At the HSE06 level, Ga$_3$Al$_3$P$_4$N$_2$ (#156) ((11-20)-plane biaxial strain: -1.2%) shows an atomic volume of 16.6 Å³/atom.
According to HSE06, CsIn$_3$ (#119) (under uniaxial strain of -0.5% in the [001] direction) has an atomic volume of 36.1 Å³/atom. Measurements on unstrained CsIn3 (I-4m2) find a volume of 34.77 Å³/atom (diffraction).